Computed values

* Ca3SnBi4 (Pmn21): r²SCAN+rVV10 theoretical E_g^SOC 0.00 eV
* orthorhombic Ag1 Cu1 O4 Pt1 (No. 74): r²SCAN+U theoretical E_g^SOC 0.00 eV
* trigonal Hg2 Na1 Rb1 Sb2 (No. 164): HSE06 theoretical E_g^SOC 0.00 eV
* trigonal Co1 Pt2 Te6 (No. 162): r²SCAN+rVV10 theoretical E_g^SOC 0.00 eV
* tetragonal Au1 Ni2 Sc3 (No. 123): r2SCAN theoretical E_g^SOC 0.00 eV
* rhombohedral Au1 Pd1 Rh2 Sc4 (No. 166): r2SCAN theoretical E_g^SOC 0.00 eV
* La3SnO (Imm2): r²SCAN+rVV10 theoretical E_g^SOC 0.00 eV
* ScPtSn (P-62c): r2SCAN theoretical E_g^SOC 0.00 eV
* NiAs-type CrSb: r2SCAN theoretical E_g^SOC 0.00 eV; vs experiment: band gap 0 eV (metallic, no gap)
* rhombohedral Ni3 Te2 (No. 155): HSE06 theoretical E_g^SOC 0.00 eV
* monoclinic Ir5 Ti6 Zn1 (No. 12): r2SCAN theoretical E_g^SOC 0.00 eV
* orthorhombic As1 Li1 Yb1 (No. 62): r2SCAN theoretical E_g^SOC 0.00 eV
* orthorhombic Mo5 W3 (No. 25): r2SCAN theoretical E_g^SOC 0.00 eV
* cubic Ba1 O24 Sr7 Ti8 (No. 221): HSE06 theoretical E_g^SOC 3.30 eV
* monoclinic Cr5 Hg1 Se8 (No. 12): r2SCAN theoretical E_g^SOC 0.00 eV
* tetragonal Li1 Po2 Ra1 (No. 129): r²SCAN+rVV10 theoretical E_g^SOC 0.00 eV
* cubic C6 Cr22 W1 (No. 225): r2SCAN theoretical E_g^SOC 0.00 eV
* tetragonal Al1 Hf5 Sn2 (No. 140): r2SCAN theoretical E_g^SOC 0.00 eV
* half-Heusler YPtBi: HSE06 theoretical E_g^SOC 0.00 eV
* tetragonal In1 Pd2 Pt6 (No. 136): r2SCAN theoretical E_g^SOC 0.00 eV
* Cu2AlTe3 (Cc): HSE06 theoretical E_g^SOC 0.00 eV
* Pd6Au3Sb (P21/m): HSE06 theoretical E_g^SOC 0.00 eV
* Fe2P-type Pt2Ge (P-62m): r2SCAN theoretical E_g^SOC 0.00 eV
* monoclinic Br8 Tl2 U1 (No. 12): r²SCAN+rVV10 theoretical E_g^SOC 0.00 eV